First-principles data

Crystal; Symmetry; System; Method; Calculated band gap [eV]; experimental value
BP; P-6m2; uniaxial strain ε = -3% along [1-100]; rVV10; 0.64; unstrained BP (adamantine, F-43m): band gap 2.0 eV (300 K)
Hf2WIn; P4/mmm; -; SCAN+rVV10; 0.00; -
N; P42/mnm; at 2 GPa; HSE06+D3; 8.38; N2 (Pa-3): optical gap 8.5 eV (film, 6 K, VUV absorption)
Ba3OS2; P-3m1; -; r2SCAN+D3(BJ); 2.45; -